Calculated properties

formula, symmetry, system, observed, method, result
Cu2WS4, P-42m, +1.5% biaxial strain in the (001) plane, "Cu2WS4 (I-42m): optical gap 2.1 eV (roughly, at an unstated temperature, by diffuse reflectance, on a powder)", SCAN, computed E_gap 1.4 eV
Pt2S2SeSnTe3, -, "two-dimensional (2D) nanosheet, uniaxially strained by -1.2% along a shortest lattice vector", -, PBEsol, electron band mass 0.81 m₀
Fe3Ni2, "C2/m, #12", -, -, PBEsol, minimum distance from Ni to its nearest neighbors 2.397 angstrom; maximum first-shell bond length around nickel 2.807 angstrom
InSn5, "F222, #22", under biaxial strain of -1% in the (001) plane, -, PET-OMat-S (machine-learned potential), ΔE vs. the undeformed cell 1.301 meV atom⁻¹; average of the two in-plane principal stresses (tension taken as positive) -0.756 GPa
CaCdMg2Se4, "Cm, #8", under biaxial strain of +3% in the (001) plane, -, GLLB-SC, electron band mass 0.24 m₀
Ag2CuSn, "P3m1, #156", under an applied pressure of 8 GPa, -, revPBE+SOC, density of electronic states g(E) within roughly 0.4 eV on either side of the Fermi level 0.335 states/eV per atom
zinc-blende CdS, -, under biaxial strain of -1% in the (001) plane, unstrained CdS (F-43m): volume 24.81 Å³/atom (diffraction), LDA, cell volume per atom 24 Å³/atom
KLaHf2O6, P4/mmm, -, -, PBEsol, ΔEf -3.4 eV atom⁻¹